DFT results

| Crystal | Space group | Case | Functional | Remark | Result | measured |
|---|---|---|---|---|---|---|
| BaAl₂SnO₆ | P4/mmm, tetragonal | at 4 GPa | DFT-r2SCAN | - | a-axis length 3.775 Å; length of lattice vector c 7.331 Å; density 6.454 g/cm^3; average nearest-neighbor distance 1.993 Å; shortest O–X distance (X in the first shell) 1.771 Å; distance from oxygen to the furthest atom in its first coordination sphere 1.896 Å | - |
| ordered SrTe₀.₂₅Se₀.₇₅ | P4/mmm, tetragonal | - | DFT-HSE06 | - | a-axis length 4.520 Å; length of lattice vector c 12.76 Å; density 4.556 g/cm^3; average nearest-neighbor distance 3.134 Å | - |
| C₃₄H₂₂S₄ | C2/m, monoclinic | - | rVV10 | doubtful: the cell may not be fully relaxed | a-axis length 10.88 Å; lattice parameter b 20.91 Å; length of lattice vector c 5.815 Å; lattice parameter β (conventional cell) 98.21 ° | a = 10.868, b = 20.973, c = 5.946 Å (single crystal, 150 K, single-crystal X-ray diffraction, on the paper's own axes) |
| ordered MnGaAl₀.₅In₀.₅ | Amm2, orthorhombic | - | DFT-PBEsol | - | a-axis length 4.207 Å; lattice parameter b 5.355 Å; length of lattice vector c 8.819 Å; density 6.538 g/cm^3; average nearest-neighbor distance 2.518 Å | - |
| ordered MgHf₀.₅Ti₀.₅N₂ | P1̄, triclinic | P2/m order | DFT-HSE06 | - | a-axis length 3.090 Å; lattice parameter b 5.341 Å; length of lattice vector c 5.341 Å; density 6.611 g/cm^3 | - |
| D022 VPt₃ | I4/mmm, tetragonal | +1.2% biaxial strain in the (001) plane | DFT-PBEsol | - | a-axis length 3.885 Å; length of lattice vector c 7.701 Å; density 18.17 g/cm^3; average nearest-neighbor distance 2.735 Å; shortest Pt–X distance (X in the first shell) 2.735 Å; distance from platinum to the furthest atom in its first coordination sphere 2.747 Å | unstrained VPt3 (TiAl3 type (DO22), I4/mmm): a = 3.86 Å |
| MnFe2PtNi2 | P2/m | - | DFT-PBEsol | - | a-axis length 4.412 Å; lattice parameter b 2.600 Å; length of lattice vector c 6.238 Å; density 11.12 g/cm^3; average nearest-neighbor distance 2.475 Å; lattice parameter β (conventional cell) 90.92 ° | - |
| Mn₃AlTe₆ | Pm, monoclinic | - | DFT-PBEsol | - | a-axis length 6.865 Å; lattice parameter b 3.951 Å; length of lattice vector c 9.655 Å; density 6.178 g/cm^3; average nearest-neighbor distance 2.656 Å; lattice parameter β (conventional cell) 100.6 ° | - |
| Nb₂MoIr₃Co₆ | Pmmm, orthorhombic | -2.4% biaxial strain in the (001) plane | DFT-PBEsol | - | a-axis length 3.599 Å; lattice parameter b 3.606 Å; length of lattice vector c 11.31 Å; density 13.71 g/cm^3; average nearest-neighbor distance 2.538 Å; shortest Nb–X distance (X in the first shell) 2.517 Å | - |
| K₂PdS₂ | Cmc2₁, orthorhombic | - | DFT-r2SCAN | - | a-axis length 3.624 Å; lattice parameter b 11.57 Å; length of lattice vector c 11.88 Å; density 3.316 g/cm^3; average nearest-neighbor distance 2.700 Å | - |
| ordered W₀.₇₅Mo₀.₂₅N | Fmm2, orthorhombic | - | DFT-r2SCAN | - | a-axis length 5.722 Å; lattice parameter b 11.53 Å; length of lattice vector c 9.920 Å; density 14.28 g/cm^3; average nearest-neighbor distance 2.177 Å | - |
| ZrTaS₂Te₂ | P3m1, trigonal | - | r²SCAN+D3(BJ) | - | a-axis length 3.663 Å; length of lattice vector c 12.77 Å; density 6.621 g/cm^3; average nearest-neighbor distance 2.627 Å | - |
| ZnAs2F12 | P-1 | at 1.5 GPa | r²SCAN+D3(BJ) | - | a-axis length 4.740 Å; lattice parameter b 5.161 Å; length of lattice vector c 8.175 Å; density 4.347 g/cm^3; average nearest-neighbor distance 1.761 Å; shortest F–X distance (X in the first shell) 1.690 Å | - |
| WMg6 | Fm-3m | - | DFT-r2SCAN | - | a-axis length 8.472 Å; density 3.601 g/cm^3; average nearest-neighbor distance 2.995 Å | - |
| TaNb₂Co₈Al | R3m, rhombohedral | +1% uniaxial strain along [0001] | DFT-PBEsol | - | a-axis length 4.653 Å; length of lattice vector c 23.09 Å; density 9.955 g/cm^3; average nearest-neighbor distance 2.446 Å; shortest Al–X distance (X in the first shell) 2.718 Å; distance from aluminum to the furthest atom in its first coordination sphere 2.854 Å | - |
| ordered Sc₀.₂₅Ga₀.₅Al₀.₂₅N | Pm, monoclinic | at 2 GPa | DFT-r2SCAN | - | a-axis length 5.188 Å; lattice parameter b 3.233 Å; length of lattice vector c 5.617 Å; density 4.713 g/cm^3; average nearest-neighbor distance 1.926 Å; shortest Ga–X distance (X in the first shell) 1.913 Å | - |
| Sc₃Mn₂IrSnGe₂ | Amm2, orthorhombic | +3% uniaxial strain along [010] | DFT-PBEsol | - | a-axis length 4.042 Å; lattice parameter b 11.74 Å; length of lattice vector c 6.535 Å; density 7.506 g/cm^3; average nearest-neighbor distance 2.631 Å; shortest Ir–X distance (X in the first shell) 2.578 Å | - |
| Ga₃Al₄P₆As | R3m, rhombohedral | +3.6% biaxial strain in the (0001) plane | DFT-HSE06 | - | a-axis length 4.020 Å; length of lattice vector c 65.55 Å; density 3.139 g/cm^3; average nearest-neighbor distance 2.381 Å; shortest As–X distance (X in the first shell) 2.455 Å; distance from arsenic to the furthest atom in its first coordination sphere 2.461 Å | - |
| Al₃B₂Sb₅ | I4̄m2, tetragonal | -1.5% biaxial strain in the (001) plane | DFT-HSE06 | - | a-axis length 3.999 Å; length of lattice vector c 29.94 Å; density 4.935 g/cm^3; average nearest-neighbor distance 2.475 Å; shortest B–X distance (X in the first shell) 2.350 Å; distance from boron to the furthest atom in its first coordination sphere 2.361 Å | - |
| ThBi | R3̄m, rhombohedral | +1% uniaxial strain along [0001] | DFT-PBEsol | - | a-axis length 3.610 Å; length of lattice vector c 15.91 Å; density 12.24 g/cm^3; average nearest-neighbor distance 3.373 Å; shortest Bi–X distance (X in the first shell) 3.373 Å; distance from bismuth to the furthest atom in its first coordination sphere 3.610 Å | - |
| TaWS₂Te₂ | P3m1, trigonal | -2.4% biaxial strain in the (0001) plane | r²SCAN+D3(BJ) | - | a-axis length 3.301 Å; length of lattice vector c 26.92 Å; density 8.946 g/cm^3; average nearest-neighbor distance 2.571 Å; shortest S–X distance (X in the first shell) 2.413 Å; distance from sulfur to the furthest atom in its first coordination sphere 2.437 Å | - |
| Cu₂GeSe₃ | Cc, monoclinic | - | DFT-PBEsol | - | a-axis length 6.758 Å; lattice parameter b 11.76 Å; length of lattice vector c 6.807 Å; density 5.679 g/cm^3; average nearest-neighbor distance 2.377 Å; lattice parameter β (conventional cell) 109.3 ° | a = 6.77, b = 11.862, c = 6.771 Å (single crystal, 293 K, single-crystal X-ray diffraction, on the paper's own axes); Cu2GeSe3 (Imm2): density = 5.57 g/cm³ |
| Mo2V2S3Te5 | P3m1 | - | r²SCAN+rVV10 | - | a-axis length 3.421 Å; length of lattice vector c 26.63 Å; density 6.323 g/cm^3; average nearest-neighbor distance 2.556 Å | - |
| FeNi₉Cu₂ | P4/mmm, tetragonal | +2.4% uniaxial strain along [001] | DFT-r2SCAN | - | a-axis length 3.480 Å; length of lattice vector c 10.73 Å; density 9.090 g/cm^3; average nearest-neighbor distance 2.461 Å; shortest Fe–X distance (X in the first shell) 2.461 Å; distance from iron to the furthest atom in its first coordination sphere 2.487 Å | - |